Computed values

We ran DFT-r2SCAN on Ca$_4$Si$_2$Se$_7$S in Pm, no. 6 (-0.8% (100) biaxial strain) (remark: without LO-TO splitting) and found that its ω$_{max}$(Γ) is 487 cm⁻¹. When Rb$_2$ZnO$_2$ in I4/mmm, no. 139 is calculated with PET-OMat-S (machine-learned potential), the average volume per atom is 24.4 Å3/atom. As measured, Rb2ZnO2 (P21/c) has a volume of 21.15 Å³/atom (diffraction).